Computed values

formula; symmetry; system; theory; theoretical energy band gap [eV]; observed
Al4CO4; Cmc21, orthorhombic; -1% uniaxial strain along [010]; DD-RSH-CAM; 6.67; -
Sb2S2Se; R-3m, rhombohedral; -2.25% biaxial strain in the (0001) plane, other dimensions held; r²SCAN+rVV10; 0.56; Sb2S2Se (alloy, Pnma): band gap 1.42 eV (film, optical transmission)
Ta2NbGa2; P4/mbm; -; DFT (r2SCAN); 0.00; -
ordered Ga0.5Al1.5NP; Pm, monoclinic; +4.5% uniaxial strain along [001]; MS2; 0.76; -
ordered In0.6Al0.4As0.2Sb0.8; R3m, rhombohedral; -1.5% biaxial strain in the (0001) plane; B1WC; 0.39; -
In5AlAs2Sb4; P3m1; -1% biaxial strain in the (0001) plane; B3PW91; 0.43; -
YAg5; P4/mmm, tetragonal; -; DFT (r2SCAN); 0.00; -
TlRb2I3; Immm, orthorhombic; +0.75% biaxial strain in the (001) plane; HISS+SOC; 3.79; -
CuAg2Sn; C2/m; -; DFT (PBEsol); 0.00; -
VZrB4; P6/mmm, hexagonal; on the lattice of TaVB4; DFT (PBEsol); 0.00; -
MoTa2Se4Te2; P3m1, trigonal; -3.6% uniaxial strain along [11-20]; MS1; 0.00; -
AlAgO2; I-42d, tetragonal; -; DFT (PBEsol); 0.54; AlAgO2 (Pna21): band gap 2.95 eV (powder)